With PBE, we obtain for zircon-type LuVO4 (I41/amd) a highest phonon at Γ with LO-TO splitting of 930 cm⁻¹.

Calculations on alpha-magnesium bismuthide (P-3m1) with r2SCAN+rVV10 yield a lattice constant a of 4.647 Å and a lattice constant c of 7.373 Å. In experiments on it, a = 4.675, c = 7.39 Å (hexagonal).

With OFR2, we obtain for D022 tantalum trialuminide a lattice constant a of 3.826 Å and a lattice constant c of 8.477 Å. In the lab, it shows a = 3.841, c = 8.54 Å.

Calculations on cubic barium tin oxide (Pm-3m) with HSE06+D3 yield a calculated least direct gap of 3.39 eV. Experimentally, it has a smallest direct gap of 3.57 eV (cubic perovskite, single crystal, 300 K, STEM-EELS).

With PBE+D3, we obtain for silver orthoperiodate (R-3c) a calculated least direct gap of 0.12 eV. In experiments on it, the band gap is 1.4 eV (optical).

Calculations on Bi7O5F11 (C2) with r2SCAN+rVV10 yield a volume of 14.6 Å³/atom. Experiment gives Bi7O5F11 (C2) a volume of 14.85 Å³/atom (293 K, diffraction).

Calculations on antifluorite lithia with r2SCAN0 yield an elastic constant C33 of 230 GPa, an elastic constant C44 of 68.1 GPa and an elastic constant C66 of 68.1 GPa. Experiment gives it a C44 of 67 GPa.

With r2SCAN0, we obtain for yttrium gallium garnet (Y3Ga5O12) a lattice constant a of 12.208 Å. In experiments on it, a = 12.273 Å.

With rVV10, we obtain for monoclinic potassium hexafluoroyttrate a volume of 18.5 Å³/atom.

With HSE06+D3, we obtain for CuMnO2 (C2/m) a spin moment of Mn of 3.30 μB. Experimentally, it has an ordered moment of 3.03 μB (for Mn, 4 K, neutron powder diffraction).

With optB88-vdW, we obtain for copper thiophosphate (Pmn2_1) a calculated least direct gap of 0.92 eV.

With optB86b-vdW, we obtain for RbOs2O6 (Fd-3m) a longitudinal speed of sound of 5.90 km/s, a transverse speed of sound of 3.43 km/s and a Debye temperature of 464 K. Experimentally, it has a Debye temperature of 186 K (β-pyrochlore).